1. NiK2S2 (Immm), point defect V(S) (q = 0), S-rich: r2SCAN meta-GGA formation enthalpy 3.1 eV
2. Nb6O (P42/mnm): r2SCAN meta-GGA G 59 GPa, Young's modulus (Y) 162 GPa
3. gallium(III) sulfide (Imm2): r2SCAN meta-GGA magnetization M 0.0 μB per atom
4. Th2CaGe2 (310) (P4/mbm): r2SCAN meta-GGA specific surface energy 1.1 J/m^2
5. Cd4Cs5As2Te2I3 (P4/mmm), point defect V(Te): r2SCAN+rVV10, against HSE06's band edges donor ionization energy 1.62 eV, acceptor level above the VBM 2.10 eV, deepest defect level measured from the nearest band edge 0.50 eV
6. Ir2Ba3O9 (P-3m1): HSE06 hybrid DFT maximum local magnetic moment 1.07 μB, spontaneous magnetization 0.00 T, FM stabilisation energy against the most favourable competing order -80 meV per magnetic atom
7. AlGaBeLi2S5 (C2): r2SCAN+rVV10 density 2.53 g/cm³, energy relative to competing phases 30 meV atom⁻¹, cohesive energy 4.21 eV/atom
8. Al11LiNa10O22 (Cm): r2SCAN meta-GGA formation energy per atom -2.8 eV/atom
9. beryllium diphosphide (C2/c): r2SCAN meta-GGA density 2.48 g/cm³, energy relative to competing phases -213 meV atom⁻¹, cohesive energy 3.93 eV/atom; vs observed: BeP2 (phase not stated): density 2.49 g/cm³
10. Ag (C2/m), no spin: r2SCAN+rVV10 mean atomic volume 19 Å³/atom; vs observed: Ag (Fm-3m): volume 16.87 Å³/atom (diffraction)
11. Mn2C (100) (I41/amd): r2SCAN meta-GGA specific surface energy 1.5 J/m^2
12. NiAlSi (F-43m): r2SCAN meta-GGA magnetization M 0.0 μB per atom
13. YbGeF6 (R-3), (2-1-13) surface: r2SCAN meta-GGA (remark: perhaps lowered by a distortion) specific surface energy 0.2 J/m^2
14. lithium phosphate (P-43m): r2SCAN meta-GGA computed energy gap 6.2 eV; vs observed: Li3PO4 (γ, Pnma): band gap 8.0 eV (single crystal)
15. Ta3Hf5N12 (R-3): r2SCAN meta-GGA computed energy gap 0.0 eV
16. Sc6GeSe5 (C2/m), point defect V(Se) (q = 0): r2SCAN meta-GGA change in total supercell magnetisation on introducing a vacancy 0.00 μB
17. Bi2CaO4 (P42/mbc): r2SCAN meta-GGA mean surface energy of the equilibrium morphology 0.48 J/m^2, area fraction of the dominant facet family in the Wulff shape 46 %, equilibrium morphology flatness 1, elongation of the equilibrium crystal shape 1.34, sphericity (Wulff construction) 0.91, ΔEf (5 nm particle) -1.756 eV/atom
18. barium aluminosilicate (P21/c): r2SCAN meta-GGA mean atomic volume 14 Å³/atom; vs observed: volume 14.35 Å³/atom (diffraction)
19. Ni20As17Te8 (P-3m1): r2SCAN meta-GGA mean atomic volume 17 Å³/atom
20. Cs2PtTe2 (Immm): HSE06 hybrid DFT computed minimum direct band gap 2.34 eV, bandgap calculated with spin–orbit coupling (SOC) 1.75 eV
21. tungsten disulfide (P-62c): HSE06+D3 dS/dΩ of the strongest Raman line with ω > 50 cm⁻¹ (HSE06) 1358.9 10⁻⁹ per cm and steradian, sum of HSE06 scattering efficiencies of all Raman peaks above 50 cm⁻¹ excluding longitudinal optical phonons 3302.5 10⁻⁹ per cm and steradian, HSE06 area fraction of the strongest peak in the Raman spectrum 41 %, ω_max(Γ) in HSE06 without LO-TO splitting 472 1/cm; vs observed: WS2 (P63/mmc): highest zone-centre phonon 438.3 cm⁻¹ (powder, 300 K, infrared reflectance)
22. K2Ba2Te3 (P213): r2SCAN+rVV10 elongation of the equilibrium crystal shape 1, equilibrium morphology flatness 1, area fraction of the dominant facet family in the Wulff shape 38 %, mean surface energy of the equilibrium morphology 0.50 J/m^2, ΔEf (5 nm particle) -1.558 eV/atom, sphericity (Wulff construction) 0.97
23. Zn19GeC20N40 (P1): r2SCAN meta-GGA G 22 GPa, Young's modulus (Y) 61 GPa
24. Sc4SbS3 (P63/mmc): r2SCAN meta-GGA surface energy γ of the lowest-energy face in its most stable termination 0.76 J/m^2, Φ (lowest-energy face, lowest-energy termination) 4.02 eV